First-principles data

At the r²SCAN+rVV10 level, Zn3P2S8 (P-4n2) shows a bulk modulus of 44 GPa.
At the r²SCAN+rVV10 level, cryolite-type sodium hexafluoronickelate(III) shows a bulk modulus of 58 GPa.
At the DFT-r2SCAN level, intermetallic ZrTi16Fe15 (Fm-3m) shows a bulk modulus of 113 GPa.
At the DFT-r2SCAN level, the barium cerium oxide Ba3Ce2O7 (I4/mmm) shows a bulk modulus of 104 GPa.
According to r²SCAN+rVV10, intermetallic La2Pd2In (P4/mbm) has a bulk modulus of 79 GPa. Experimentally, it has a bulk modulus of 48 GPa (linear compressibilities under hydrostatic pressure).
According to DFT-r2SCAN, intermetallic Y3Au4Al7 (C2/m) has a bulk modulus of 107 GPa.
According to DFT-r2SCAN, K2HoMoO4(PO4) (Ibca) has a bulk modulus of 60 GPa.
At the r²SCAN+D4 level, silver tetrachloroaurate (AgAuCl4) (C2/c) shows a bulk modulus of 17 GPa.